Simulation summary

compound & space group & system & observed & theory & remark & result \\
\hline
LuF3 & Pnma & - & - & r²SCAN & - & V/N 11.6 A^3/atom \\
monoclinic K2MoO3Se & C2/m & - & - & r²SCAN+rVV10 & - & magnetization M 0.00 μ_B/atom \\
KLaO2 & Fd-3m & - & - & r²SCAN & - & calculated minimum direct energy gap 3.77 eV \\
monoclinic mercurous molybdate & P2/c & - & - & r²SCAN+D4 & - & smallest energy separation to the next band among states near the valence band maximum 0.02 eV; m_h* along the lightest direction 0.62 m0; largest principal effective mass of holes 4.38 m0; energy separation between the highest and second-highest valence bands at the VBM k-point 0.18 eV; valence-band effective mass ratio of the heaviest to the lightest in-plane direction 7.1; minimum in-plane hole mass m_h* 0.62 m0 \\
orthorhombic Li2IrN (lithium iridium nitride) & Immm & - & - & r²SCAN with the coupling to phonons & - & electronic heat capacity coefficient γ_el (r2SCAN functional) 3.12 mJ/(mol K²) \\
tetragonal N12Na2Zn & I-42m & - & - & r²SCAN & - & ΔH_f 0.18 eV/atom \\
Hg2As3Br & C2/c & - & - & an independent-particle absorption spectrum (r²SCAN+rVV10, shifted to HSE06's gap) & - & ion-clamped dielectric constant within the independent-particle approximation (IPA) 11.21; spread in the absorption edge across light polarizations 0.17 eV; birefringence at a wavelength of 1310 nm 0.271; index of refraction at 1310 nm 3.47; calculated blueshift of the optical absorption onset from the electronic band gap 0.39 eV \\
tetragonal Pd3Hg intermetallic & I4/mmm & - & - & isotropic Eliashberg theory in r²SCAN & - & r2SCAN-based critical temperature within the isotropic Migdal–Eliashberg formalism 0.0 K \\
orthorhombic F2O2TlV & Ama2 & - & - & r²SCAN & - & V/N 15.8 A^3/atom \\
tetragonal ZrNi2Al5 intermetallic & I4/mmm & wavelength: 633, thickness: 10 & - & r²SCAN & - & lowest plasma energy ħω_p over all polarisations 2.92 eV; principal plasma energy ratio ħω_p,mid/ħω_p,max 1; optical reflectivity at a wavelength of 633 nm 51 %; negative of the ratio of the real to the imaginary part of the permittivity at 633 nm 0.00; color coordinate L* 76; CIE a* 0.00 \\
rhombohedral rubidium lead bromide & R-3 & - & - & HSE & - & calculated band gap 4.20 eV \\
orthorhombic KTi3Bi3Te (potassium titanium bismuth telluride) & Fmmm & - & - & r²SCAN & - & intermediate-to-minimum plasma frequency ratio 8.6 \\
hexagonal ScMgSi (scandium magnesium silicide) & P-62m & - & - & r²SCAN & - & ΔH_f -0.48 eV/atom \\
PdBr2 & P21/c & gap: HSE06, wavelength: 589, thickness: 500 & - & r²SCAN with independent particles and HSE06's gap, where absorption reaches 1 per μm & by direct transitions alone, 0.05 eV above the indirect gap & photon energy at which the absorption coefficient reaches 1 μm⁻¹ 2.09 eV \\
cubic NaMgCoH6 (sodium magnesium cobalt hydride) & F-43m & - & - & r²SCAN & - & ΔH_f -0.14 eV/atom \\
rhombohedral NaAgSc2S4 (sodium silver scandium sulfide) & R-3m & - & - & r²SCAN & - & calculated minimum direct energy gap 2.22 eV \\
orthorhombic mercury(II) hydroxide fluoride & Pmn21 & - & - & r²SCAN+rVV10, for one domain at 0 K & - & magnitude of the longitudinal piezoelectric coefficient d_33 along c 9.0 pC/N \\
o-phosphorus pentoxide & - & - & volume = 12.45 Å³/atom (diffraction) & r²SCAN+rVV10 & - & V/N 12.3 A^3/atom \\
orthorhombic K2O6PTa & Pnma & - & - & r²SCAN+rVV10 & - & V/N 15.0 A^3/atom \\
hexagonal TiPtAl intermetallic & P63/mmc & - & - & r²SCAN & - & ρ 9.75 g/cm³; decomposition energy ΔE_d (compound minus competing phases) 9 meV/atom; atomisation energy per atom 5.64 eV/atom; DOS at the Fermi level 0.48 per eV per atom \\
hexagonal BaAl4S7 (barium aluminum sulfide) & P63mc & - & BaAl4S7 (Pmn21): volume = 22.61 Å³/atom (293 K, diffraction) & r²SCAN & - & V/N 22.8 A^3/atom \\
Rb12Zr6AsF33 & P1 & - & - & r²SCAN & - & magnetization M 0.00 μ_B/atom \\
rhombohedral BaSn2P2 (barium tin phosphide) & R-3m & - & - & r²SCAN & - & calculated band gap 0.11 eV \\
monoclinic HfSnO4 (hafnium tin oxide) & P2/c & - & - & r²SCAN & - & m_e* 0.49 m0 \\